[PBEsol+SOC] hexagonal close-packed nickel, +1.5% strain applied along the [0001] axis: mean density of states in a window of roughly ±0.2 eV centred on EF = 1.965 states/eV per atom, highest spin moment of any atom = 0.624 μ_B, largest orbital moment magnitude on any atom = 0.047 μ_B; vs expt.: unstrained Ni (Fm-3m): ordered moment 0.62 μB (for Ni, neutron scattering)
[DFT (LDA)] Hf3Sn (space group Pm-3n), keeping the Ta3Sn lattice: mean density of states in a window of roughly ±0.2 eV centred on EF = 1.040 states/eV per atom
[DFT-PBEsol] Ba3Ge2Zn4 (space group C2/m): mean density of states in a window of roughly ±0.2 eV centred on EF = 0.616 states/eV per atom
[HISS] Mo3Co2NiSi3 (space group P3m1), -1% uniaxial strain along [1-100]: mean density of states in a window of roughly ±0.2 eV centred on EF = 0.437 states/eV per atom, strain energy = 0.769 meV/atom, σ_uniaxial (tensile > 0) = -1.749 GPa
[DFT (LDA)] VRhCoNi (space group Pmmm): mean density of states in a window of roughly ±0.2 eV centred on EF = 0.784 states/eV per atom, Fermi velocity averaged over the Fermi surface = 2.536 10⁵ m/s, spin polarization around the Fermi energy = -16.38 %, highest spin moment of any atom = 0.486 μ_B
[HSE12] Co3PdPt2 (space group P3m1): mean density of states in a window of roughly ±0.2 eV centred on EF = 0.326 states/eV per atom, spin polarization around the Fermi energy = -19.81 %, highest spin moment of any atom = 2.470 μ_B
[HSE12s] Ga2O2Ti5Zr (space group Amm2): mean density of states in a window of roughly ±0.2 eV centred on EF = 0.438 states/eV per atom
[OFR2] IrPt5 (space group C2/m), external pressure of 8 GPa: mean density of states in a window of roughly ±0.2 eV centred on EF = 1.526 states/eV per atom
[DFT-r2SCAN] B2Nb3 (space group P4/mbm), +1% strain applied along the [110] axis: mean density of states in a window of roughly ±0.2 eV centred on EF = 0.251 states/eV per atom, strain energy = 1.492 meV/atom, σ_uniaxial (tensile > 0) = 3.933 GPa
[DFT-r2SCAN] Pt3Sb4Sr2Zr (space group P-4m2), (001) in-plane biaxial strain of +2.4%: mean density of states in a window of roughly ±0.2 eV centred on EF = 0.406 states/eV per atom, average in-plane stress (σxx + σyy)/2 (tensile > 0) = 2.119 GPa
[r2SCAN+SOC] AuNb5 (space group C2/m): mean density of states in a window of roughly ±0.2 eV centred on EF = 0.893 states/eV per atom
[LDA (VWN)] AlFe6Ge (space group P-6m2), ferromagnetic (0001) planes stacked antiferromagnetically: mean density of states in a window of roughly ±0.2 eV centred on EF = 1.408 states/eV per atom, highest spin moment of any atom = 1.401 μ_B
[DFT-PBEsol] Co3Pt2Si5 (space group P4/mmm): mean density of states in a window of roughly ±0.2 eV centred on EF = 0.697 states/eV per atom
[DFT-PBEsol] ordered Zr0.8Ti0.2Mg (space group P4/mmm), (001) in-plane biaxial strain of -1%: mean density of states in a window of roughly ±0.2 eV centred on EF = 0.682 states/eV per atom, strain energy = 0.347 meV/atom, average in-plane stress (σxx + σyy)/2 (tensile > 0) = -0.295 GPa
[BEEF-vdW] Ta5Ru (space group C2/m), -1.5% biaxial strain in the (001) plane: mean density of states in a window of roughly ±0.2 eV centred on EF = 0.730 states/eV per atom
[SCAN] PbTi2RuO6 (space group Fm-3m), at 8 GPa (remark: doubtful: a missing or small moment may come from starting with too little spin, or none): mean density of states in a window of roughly ±0.2 eV centred on EF = 0.581 states/eV per atom, highest spin moment of any atom = 0.001 μ_B